{"compound": "tetragonal bismuth antimonate", "space_group": "I41/a", "method": "LDA", "me* [m_e]": 0.77}
{"compound": "CsNaO", "space_group": "P4/nmm", "method": "PBEsol", "elastic constant C33 [GPa]": 12.91, "elastic constant C44 [GPa]": 6.05, "Voigt-Reuss-Hill Poisson ratio ν_VRH": 0.248, "vL (polycrystal) [km/s]": 2.632, "transverse elastic wave velocity in the polycrystal [km/s]": 1.523, "Debye temperature ΘD from the average sound velocity [K]": 182.2}
{"compound": "Ba2Ag5AsSe5S", "space_group": "Cm", "method": "BEEF-vdW", "atomic volume [A^3/atom]": 26.2}
{"compound": "rhombohedral ScIn3Te6", "space_group": "R3", "method": "PBEsol", "softest optical mode frequency at q = 0 (negative if unstable) [cm⁻¹]": 37.74}
{"compound": "CdHg5S2Se4", "space_group": "P1", "method": "PBEsol", "transverse elastic wave velocity in the polycrystal [km/s]": 1.404, "Debye temperature ΘD from the average sound velocity [K]": 156.2}
{"compound": "trigonal Y2Zn6Ga", "space_group": "P-3m1", "method": "r²SCAN", "formation energy per atom [eV atom⁻¹]": -0.37}
{"compound": "monoclinic ZrTi2S5Se", "space_group": "Cm", "system": "constrained to the ZrSn2S5Se lattice", "method": "rVV10", "softest optical mode frequency at q = 0 (negative if unstable) [cm⁻¹]": -94.92}
{"compound": "orthorhombic palladium tetrafluoride", "space_group": "Fdd2", "system": "under biaxial strain of +2.4% in the (001) plane", "method": "r²SCAN", "remark": "doubtful: two programs disagree under PBEsol", "unit-cell edge length c [Å]": 5.614, "experiment": "PdF4 (Fdd2): a = 9.24, b = 9.339, c = 5.828 Å (diffraction, on the paper's own axes)"}
{"compound": "triclinic Hf3Se2S3Te", "space_group": "P1", "method": "HSE06+D3", "calculated density [g/cm³]": 6.674, "mean nearest-neighbour (NN) spacing [Å]": 2.592, "a [Å]": 6.415, "length of lattice vector b [Å]": 6.418, "unit-cell edge length c [Å]": 7.310, "Se–neighbour distance averaged over the 3 closest atoms [Å]": 2.663}
{"compound": "rhombohedral ordered LiGeAs0.25P0.75", "space_group": "R3m", "method": "HSE06", "elastic constant C33 [GPa]": 41.68, "elastic constant C44 [GPa]": 13.22, "maximum zone-centre phonon frequency ω_max of the modelled cell [cm⁻¹]": 370.9, "Voigt-Reuss-Hill Poisson ratio ν_VRH": 0.238, "vL (polycrystal) [km/s]": 4.606, "transverse elastic wave velocity in the polycrystal [km/s]": 2.702}
{"compound": "tetragonal MgCdPbZnSe4", "space_group": "I-4", "system": "ε = +2% along [110], all other strain components zero", "method": "r²SCAN", "mean nearest-neighbour (NN) spacing [Å]": 2.578, "shortest center-to-vertex distance in the Se coordination polyhedron [Å]": 2.475, "longest Se–neighbour distance in the first coordination sphere [Å]": 2.970}
{"compound": "orthorhombic B2NP", "space_group": "Pmn21", "method": "GFN1-xTB (tight binding)", "remark": "without LO-TO splitting", "ω_max(Γ) [cm⁻¹]": 962}
{"compound": "trigonal Ta2V3CN4", "space_group": "P3m1", "method": "PBEsol+DMFT", "maximum PM-phase persistent d-shell moment [μ_B]": 0.201, "largest instantaneous d-shell magnetic moment [μ_B]": 1.726, "ratio of the quasiparticle effective mass to the band mass": 1.252}
{"compound": "trigonal Sn3SSe3Te2", "space_group": "P3m1", "system": "constrained to the Zr3SSe3Te2 lattice", "method": "r²SCAN", "computed bandgap [eV]": 0.00}
{"compound": "La2Ir", "space_group": "P-3m1", "method": "rev-vdW-DF2", "atomic volume [A^3/atom]": 33.8}
{"compound": "orthorhombic Sr2CoO3", "space_group": "Immm", "method": "PBEsol", "bulk modulus K [GPa]": 109}
{"compound": "GaSb4P2As3", "space_group": "I-4m2", "method": "SCAN+rVV10", "atomic volume [A^3/atom]": 27.4}
{"compound": "Bi2Te3-type In2Te3", "space_group": "R-3m", "method": "r2SCAN+rVV10", "a [Å]": 4.268, "unit-cell edge length c [Å]": 29.36, "calculated density [g/cm³]": 6.588, "mean nearest-neighbour (NN) spacing [Å]": 2.932, "experiment": "a = 4.27, c = 29.65 Å (tetradymite type, high-pressure phase); In2Te3 (F-43m): density 5.8 g/cm³"}
{"compound": "2H-niobium diselenide", "method": "r2SCAN+D3(BJ)", "remark": "without LO-TO splitting", "ω_max(Γ) [cm⁻¹]": 301}
{"compound": "PtNbSe4", "space_group": "P2/m", "system": "on the lattice of ZrNbSe4", "method": "r2SCAN+D3(BJ)", "remark": "without LO-TO splitting", "ω_max(Γ) [cm⁻¹]": 245}
{"compound": "NbMnRuIr", "space_group": "F-43m", "system": "+0.5% biaxial strain in the (111) plane", "method": "PBEsol", "softest optical mode frequency at q = 0 (negative if unstable) [cm⁻¹]": 172.7}
{"compound": "tetragonal AgH4MoNS4", "space_group": "I-4", "method": "HSE06+D3", "a [Å]": 7.931, "unit-cell edge length c [Å]": 5.804, "calculated density [g/cm³]": 3.184, "mean nearest-neighbour (NN) spacing [Å]": 1.692, "experiment": "a = 7.96 Å (powder diffraction)"}
{"compound": "HfZrO4", "space_group": "Pmmn", "method": "LDA", "computed bandgap [eV]": 4.12}
{"compound": "orthorhombic ordered MgSe0.6Te0.4", "space_group": "Imm2", "method": "GW (G₀W₀@r2SCAN)", "computed minimum vertical band gap [eV]": 3.529}